With PBEsol, we obtain for a neutral silicon monovacancy (site 3 of 3) in ZrSi3O8 in P3, No. 143 (36-atom cell) a mean outward shift of the defect site's first shell of neighbours of 0.008 Å and a largest shift of a host atom of 1.494 Å.
With PBE, we obtain for Zn substituting for Al (site 2 of 2) in Ga2AlN2P in Cm (16.7% Zn) a lattice constant a of 12.88 Å, a lattice constant b of 3.353 Å, a lattice constant c of 8.210 Å, a mean distance from the doped site to its 3 nearest neighbours of 2.165 Å and a change in volume per atom of 0.022 %.
With PBEsol, we obtain for a (1 1 0) slab of CdHgScNa in P4mm, No. 99 (4.9 Å film) a work function of 3.07 eV.
Calculations on a (11-20) slab of InGaAsSb in R3m, No. 160 (8.8 Å film) with revPBE yield a calculated smallest direct gap of 0.775 eV.
With PBE+D3, we obtain for a (1 1 0) slab of zinc-blende AlAs in F-43m, No. 216 (14.2 Å film) a calculated smallest direct gap of 1.414 eV. Experimentally, bulk AlAs (zincblende, F-43m) has a smallest direct gap of 3.14 eV (300 K, transmission).
Calculations on a freestanding sheet of 1T-TiSe2 in P-3m1, No. 164 (1 layer) with PBE yield a density of states within about 0.2 eV of the Fermi level of 0.302 states/eV per atom.
Calculations on the (11-20) surface of SnGeSeTe in R3m (8.4 Å film) with PET-OMAD-S (machine-learned potential) yield a surface energy of 0.29 J/m².
Calculations on a sheet of 1T-CrTe2 in P-3m1 (2 layers) with r²SCAN+rVV10 yield a density of states within about 0.2 eV of the Fermi level of 0.452 states/eV per atom, a spin polarisation near the Fermi level of 35.04 % and a largest spin moment on one atom of 3.067 μB.
Calculations on CdZn4S4Te in R3m with PBE yield a lattice constant a of 4.019 Å, a lattice constant c of 49.56 Å, a density of 4.525 g/cm³, a mean distance to the nearest neighbour of 2.407 Å and a shortest distance between two atoms of 2.342 Å.
With PBE, we obtain for a (1 1 0) slab of NiPtCoMn in Pmm2, No. 25 (6.4 Å film) (remark: doubtful: it includes the strain energy of another functional's geometry) a surface energy of 1.91 J/m².
Calculations on a (0001) slab of Cu3InO2 in R-3m, No. 166 (9.7 Å film) with PBEsol yield a mean distance to the nearest neighbour of 1.926 Å, a distance between the film's outermost nuclei of 8.060 Å and a shortest distance between two atoms of 1.829 Å.
With LDA, we obtain for Tl3VSeS3 in R3m (remark: doubtful: it includes the strain energy of another functional's geometry) an energy of mixing from Tl3VSe4 and Tl3VS4 in the I-43m structure of -1.442 meV/atom.
Calculations on a (11-20) slab of AlInAsSb in P3m1, No. 156 (6.5 Å film) with LDA yield an ionization potential of 5.21 eV.
Calculations on a (0 1 0) slab of LiB2C4 in Amm2, No. 38 (7.9 Å film) with PBEsol+D3 (remark: doubtful: it includes the strain energy of another functional's geometry) yield a surface energy of 4.04 J/m².
With MACE-MPA-0 (machine-learned potential), we obtain for RuZrPbSrO6 in I-4, No. 82 an energy of formation of -2.26 eV per atom.
Calculations on the (001) surface of Ba2IrO4 in I4/mmm (13.1 Å film) with LDA yield a density of states within about 0.2 eV of the Fermi level of 0.480 states/eV per atom.
Calculations on a (1 0 1) slab of CoIrSi4 in P4/mmm, No. 123 (9.6 Å film) with PBE (remark: doubtful: the cell's symmetry or starting geometry may have kept it from a lower structure) yield a density of states within about 0.2 eV of the Fermi level of 0.505 states/eV per atom.
With r2SCAN, we obtain for neutral hydrogen at an interstitial site in rock-salt SnSb in Fm-3m, No. 225 (32-atom cell) a density of states within about 0.4 eV of the Fermi level of 0.413 states/eV per atom.
Calculations on Y substituting for Hf in HfNbC2 in Pmmm (under +0.8% of biaxial strain in the (100) plane ({110} on the underlying cubic axes), 1 in 8) with PBE yield a lattice constant a of 3.236 Å, a lattice constant b of 3.253 Å, a lattice constant c of 4.589 Å, a mean distance from the doped site to its 6 nearest neighbours of 2.356 Å and a change in volume per atom of 0.743 %.
With PBEsol, we obtain for a (11-20) slab of MoWC in P3m1, No. 156 (7.6 Å film) a surface energy of 3.51 J/m².
Calculations on a film, in (010) orientation, of ordered BaGe0.5Si0.5 (about 8 Å thick (on the ordered crystal's own axes), with Sb for the outermost Si) with PBE+D3(BJ) yield a work function of 3.15 eV.
With PBE, we obtain for the (11-20) surface of LiNbO3-type ZnTiO3 in R3c (5.1 Å film) a mean distance to the nearest neighbour of 1.864 Å, a distance between the film's outermost nuclei of 4.375 Å and a shortest distance between two atoms of 1.761 Å.
Calculations on a (1 0 0) slab of epsilon-HfH2 (8.7 Å film) with PET-MAD-S 1.6 (machine-learned potential) yield a surface energy of 2.12 J/m².
With SevenNet-0+D3(BJ) (machine-learned potential), we obtain for ferroelectric NbLiO3 in R3c, No. 161 a volume of 10.8 Å³ per atom. When it is measured, the volume is 10.61 Å³/atom (293 K, diffraction).